DFT results

Zn2SeTe (P3m1) was studied in PET-OMAD-S (machine-learned potential), where its arithmetic mean of the Voigt and Reuss shear moduli equals 24.88 GPa, its VRH-averaged elastic modulus E equals 64.82 GPa, its single-crystal elastic constant C11 equals 90.15 GPa, its single-crystal elastic constant C12 equals 40.84 GPa, its single-crystal elastic constant C13 equals 31.12 GPa and its single-crystal elastic constant C33 equals 106.9 GPa.
TiNbSi₄ (Amm2) was studied in MACE-MPA-0 (machine-learned potential), where its arithmetic mean of the Voigt and Reuss shear moduli equals 91.88 GPa and its VRH-averaged elastic modulus E equals 231.1 GPa.
rock-salt SnS (Fm-3m) was studied in PBEsol, where its arithmetic mean of the Voigt and Reuss shear moduli equals 33.76 GPa, its VRH-averaged elastic modulus E equals 85.46 GPa, its single-crystal elastic constant C11 equals 155.2 GPa, its single-crystal elastic constant C12 equals 13.67 GPa, its single-crystal elastic constant C44 equals 19.53 GPa and its isotropic Poisson ratio (VRH) equals 0.266. Experimentally, SnS (Pnma) has a shear modulus of 23.1 GPa (at room temperature, from the speeds of sound, on a sintered polycrystal), a Young's modulus of 39.6 GPa (ultrasonic pulse echo) and a Poisson's ratio of 0.251 (polycrystal, 97% dense, ultrasonic longitudinal and transverse speeds).
Within PET-MAD-S 1.6 (machine-learned potential), PbZnS₂ (R3̄m) is found to have an arithmetic mean of the Voigt and Reuss shear moduli of 22.51 GPa, a VRH-averaged elastic modulus E of 61.36 GPa, a single-crystal elastic constant C11 of 101.3 GPa, a single-crystal elastic constant C12 of 64.99 GPa, a single-crystal elastic constant C13 of 52.38 GPa and a single-crystal elastic constant C33 of 132.3 GPa.
Within PET-OMAD-S+D3(BJ) (machine-learned potential), GaAlSb₂ (P4̄m2) is found to have an arithmetic mean of the Voigt and Reuss shear moduli of 27.89 GPa, a VRH-averaged elastic modulus E of 71.51 GPa, a single-crystal elastic constant C11 of 98.15 GPa, a single-crystal elastic constant C12 of 23.32 GPa, a single-crystal elastic constant C13 of 42.70 GPa and a single-crystal elastic constant C33 of 78.75 GPa.
zinc-blende SiGe (F4̄3m) was studied in GFN1-xTB (tight binding), where its arithmetic mean of the Voigt and Reuss shear moduli equals 39.33 GPa, its VRH-averaged elastic modulus E equals 100.7 GPa, its single-crystal elastic constant C11 equals 114.7 GPa, its single-crystal elastic constant C12 equals 57.27 GPa, its single-crystal elastic constant C44 equals 48.56 GPa and its isotropic Poisson ratio (VRH) equals 0.280.
In₄GaAlAs₆ (P3m1) was studied in PET-OMAD-S (machine-learned potential), where its arithmetic mean of the Voigt and Reuss shear moduli equals 27.26 GPa, its VRH-averaged elastic modulus E equals 70.40 GPa, its single-crystal elastic constant C11 equals 98.05 GPa, its single-crystal elastic constant C12 equals 37.80 GPa, its single-crystal elastic constant C13 equals 31.49 GPa and its single-crystal elastic constant C33 equals 107.9 GPa.
Within LDA, cinnabar (HgS) (P3221) is found to have an arithmetic mean of the Voigt and Reuss shear moduli of 18.65 GPa, a VRH-averaged elastic modulus E of 48.31 GPa, a single-crystal elastic constant C11 of 60.38 GPa, a single-crystal elastic constant C12 of 20.47 GPa, a single-crystal elastic constant C13 of 31.43 GPa and a single-crystal elastic constant C33 of 72.23 GPa. Experiment gives it a C11 of 35.36 GPa (cinnabar, single crystal), a C12 of 7.02 GPa (cinnabar, single crystal), a C13 of 8.66 GPa (cinnabar, single crystal) and a C33 of 48.6 GPa (α, 300 K).
Within r2SCAN, Sr₂TiGeO₆ (Fm3̄m) is found to have an arithmetic mean of the Voigt and Reuss shear moduli of 126.8 GPa, a VRH-averaged elastic modulus E of 312.2 GPa, a single-crystal elastic constant C11 of 338.9 GPa, a single-crystal elastic constant C12 of 121.2 GPa and a single-crystal elastic constant C44 of 140.4 GPa.
Ti₄Al₃Ru (Im3̄m) was studied in r2SCAN (remark: doubtful: the cell is unstable against strain in DFT), where its arithmetic mean of the Voigt and Reuss shear moduli equals 31.58 GPa, its VRH-averaged elastic modulus E equals 88.01 GPa, its single-crystal elastic constant C11 equals 138.4 GPa, its single-crystal elastic constant C12 equals 137.2 GPa, its single-crystal elastic constant C44 equals 102.4 GPa and its isotropic Poisson ratio (VRH) equals 0.393.
chalcopyrite CdSnSb₂ was studied in r2SCAN, where its arithmetic mean of the Voigt and Reuss shear moduli equals 20.34 GPa, its VRH-averaged elastic modulus E equals 52.66 GPa, its single-crystal elastic constant C11 equals 60.70 GPa, its single-crystal elastic constant C12 equals 33.59 GPa, its single-crystal elastic constant C13 equals 33.85 GPa and its single-crystal elastic constant C33 equals 59.93 GPa.
InBNP (P3m1) was studied in PBE, where its arithmetic mean of the Voigt and Reuss shear moduli equals 73.29 GPa, its VRH-averaged elastic modulus E equals 184.0 GPa, its single-crystal elastic constant C11 equals 233.2 GPa, its single-crystal elastic constant C12 equals 64.16 GPa, its single-crystal elastic constant C13 equals 49.26 GPa and its single-crystal elastic constant C33 equals 347.8 GPa.